Calculated properties

According to HSE06, KCO2H (Cmcm) (+2% biaxial strain in the (100) plane) has an atomic volume of 14.7 Å³ per atom. At the r²SCAN level, monoclinic Sr2Pt6Si (C2/m) shows an atomic volume of 18.6 Å³ per atom. According to AM05, tetragonal Tl2ZnSnSe4 (I-42m) has an atomic volume of 26.6 Å³ per atom. According to PET-OMat-S (machine-learned potential), trigonal TiMoTaC3 (P3m1) (at a pressure of 4 GPa) has an atomic volume of 10.5 Å³ per atom. According to HSE06, Tl3TeO3F3 (R3) has an atomic volume of 20.2 Å³ per atom. According to HSE06, monoclinic Rb2Se5 (C2/m) has an atomic volume of 32.3 Å³ per atom. As measured, Rb2Se5 (P212121) has a volume of 32.22 Å³/atom (diffraction). According to PBEsol, cubic ZrAg3S4 (P-43m) has an atomic volume of 26.9 Å³ per atom. At the MACE-MPA-0+D3(BJ) (machine-learned potential) level, rhombohedral Bi2RuTiO6 (R-3m) shows an atomic volume of 12.8 Å³ per atom. At the HSE06 level, orthorhombic CdHgS2 (Pna21) shows an atomic volume of 25.7 Å³ per atom. At the MS1 level, cubic TaNbWMo (F-43m) (uniaxial strain ε = +2.25% along [001]) shows an atomic volume of 16.7 Å³ per atom. At the LDA level, cubic GaNi2Al (Fm-3m) shows an atomic volume of 11.5 Å³ per atom. At the r²SCAN level, tetragonal AgIn8 (I4/mmm) shows an atomic volume of 25.0 Å³ per atom. At the HSE06+D3 level, GeF4 (C2/c) shows an atomic volume of 15.7 Å³ per atom. As measured, GeF4 (I-43m) has a volume of 16.50 Å³/atom (diffraction). According to r²SCAN, Sc2TiLaO6 (R3) has an atomic volume of 12.6 Å³ per atom. According to r²SCAN, tetragonal Nb5Mo (P4/mmm) has an atomic volume of 17.5 Å³ per atom. According to MACE-MPA-0 (machine-learned potential), UAu2Sn (R-3m) has an atomic volume of 22.1 Å³ per atom. In the lab, UAu2Sn (Fm-3m) shows a volume of 21.10 Å³/atom (diffraction). According to HSE06, trigonal SiGeC2 (P3m1) (at a pressure of 8 GPa) has an atomic volume of 10.7 Å³ per atom. At the PBEsol level, rhombohedral Sn3GeSe4 (R3m) (uniaxial strain ε = +1% along [0001]) shows an atomic volume of 25.9 Å³ per atom. According to PBEsol, rhombohedral Li2BaCd2Ge2 (R-3m) (uniaxial strain ε = +2% along [1-100]) has an atomic volume of 22.3 Å³ per atom. At the r²SCAN+rVV10 level, SrAuO2 (R-3m) shows an atomic volume of 19.7 Å³ per atom. At the PBEsol level, BaAg2GeSSe3 (Cm) (-2.25% uniaxial strain along [100]) shows an atomic volume of 24.8 Å³ per atom. At the PET-MAD-S 1.6 (machine-learned potential) level, trigonal ZnSiSe (P3m1) shows an atomic volume of 18.2 Å³ per atom. At the PBEsol level, cubic Mg2Ge shows an atomic volume of 21.4 Å³ per atom. At the PBEsol level, cubic YTiBr6 (Fm-3m) shows an atomic volume of 36.9 Å³ per atom.